[PBEsol] rhombohedral ScLiS₂ (space group R-3m): volume = 17.3 Å³ per atom
[MACE-MPA-0 (machine-learned potential)] tetragonal TaLuO₄ (space group P-4m2): volume = 11.2 Å³ per atom [experiment: TaLuO4 (P2/c): volume 11.92 Å³/atom (diffraction)]
[PBE] Ag7In3 (space group P3m1) (remark: doubtful: the k-mesh, or the interpolation on it, may be too coarse): volume = 20.3 Å³ per atom
[PET-OMat-S+D3(BJ) (machine-learned potential)] HfZr2S6 (space group P-3m1), -3% biaxial strain in the (0001) plane: volume = 18.6 Å³ per atom
[PBE+D3(BJ)] orthorhombic SiCO₄ (space group Cmmm), at 8 GPa: volume = 7.1 Å³ per atom
[PBE] CdZnO2 (space group P3m1): volume = 14.6 Å³ per atom
[LDA] Sn3ZnS4 (space group P3m1): volume = 26.7 Å³ per atom
[r²SCAN] TaNbO4 (space group P21/c), +3% uniaxial strain along [100]: volume = 11.9 Å³ per atom
[PET-OMat-S (machine-learned potential)] D019 V3Sn (space group P63/mmc), at 4 GPa: volume = 15.2 Å³ per atom [experiment: V3Sn (P63/mmc) at ambient pressure: volume 15.99 Å³/atom (diffraction)]
[PBEsol] orthorhombic ordered VSi₀.₇₅Ge₀.₂₅ (space group Pmmm): volume = 13.1 Å³ per atom
[PET-OMat-S (machine-learned potential)] B1 MgSe: volume = 20.9 Å³ per atom
[PBE] tetragonal TiHfPbCaO₆ (space group P-42c): volume = 12.8 Å³ per atom
[PET-MAD-S 1.6 (machine-learned potential)] open-framework Si (Si24) (space group Cmcm), at 8 GPa: volume = 20.0 Å³ per atom [experiment: Si (Fd-3m) at ambient pressure: volume 20.02 Å³/atom (300 K, diffraction)]
[PBEsol] W2In2BC (space group Amm2): volume = 14.5 Å³ per atom
[rigid-ion Morse (force field)] monoclinic TiSiO₄ (space group C2), +0.5% biaxial strain in the (001) plane: volume = 20.1 Å³ per atom
[PET-OMat-S (machine-learned potential)] GaAlO3 (space group R3): volume = 9.8 Å³ per atom
[MEAM (force field)] Fe2Ni (space group C2/m): volume = 11.6 Å³ per atom
[RPBE] rhombohedral SnAlCu₅Ag (space group R3m): volume = 15.2 Å³ per atom
[Stillinger-Weber (force field)] zinc-blende GaN (space group F-43m), +1% biaxial strain in the (001) plane: volume = 11.6 Å³ per atom [experiment: unstrained GaN (P63mc): volume 11.52 Å³/atom (diffraction)]
[PET-MAD-S 1.6 (machine-learned potential)] monoclinic ordered Ge₀.₇₅Si₀.₂₅ (space group Cm), +3% biaxial strain in the (001) plane: volume = 23.0 Å³ per atom
[PBEsol] CdZnSSe (space group Pmm2), +1.5% biaxial strain in the (100) plane: volume = 23.9 Å³ per atom
[revPBE] Cs2AgInCl6 double perovskite (space group Fm-3m), at 1.5 GPa: volume = 30.2 Å³ per atom [experiment: Cs2AgInCl6 (Fm-3m) at ambient pressure: volume 28.68 Å³/atom (213 K, diffraction)]
[rev-vdW-DF2] trigonal Bi₂CdSb₂Te₇ (space group P3m1): volume = 32.7 Å³ per atom
[PBE] monoclinic Ti₃Zr₄HfSi₈ (space group Pm), -0.75% biaxial strain in the (001) plane: volume = 16.5 Å³ per atom
[LDA] hexagonal BiK₃ (space group P6₃/mmc): volume = 41.1 Å³ per atom [experiment: volume 45.17 Å³/atom (diffraction)]
[PET-MAD-S 1.6 (machine-learned potential)] trigonal PbSi₇C₈ (space group P3m1), +0.75% uniaxial strain along [0001]: volume = 11.3 Å³ per atom
[MACE-MPA-0+D3(BJ) (machine-learned potential)] Cu2InGaS4 (space group I-4), -1% biaxial strain in the (001) plane: volume = 19.6 Å³ per atom
[PBEsol] tetragonal ZnAgOsTa (space group P4mm), at 8 GPa: volume = 14.9 Å³ per atom
[PBE] hexagonal Ti₃Ge₂Si (space group P6₃/mmc): volume = 17.3 Å³ per atom
[PBEsol] orthorhombic IrGe (space group Pnma), -1% biaxial strain in the (001) plane: volume = 15.3 Å³ per atom [experiment: unstrained IrGe (Pnma): volume 15.37 Å³/atom (diffraction)]
[PBE] tetragonal AlGaCu₂Te₄ (space group I-4), +0.5% biaxial strain in the (001) plane: volume = 29.1 Å³ per atom
[WC] cubic Sc₂RhLi (space group Fm-3m): volume = 17.2 Å³ per atom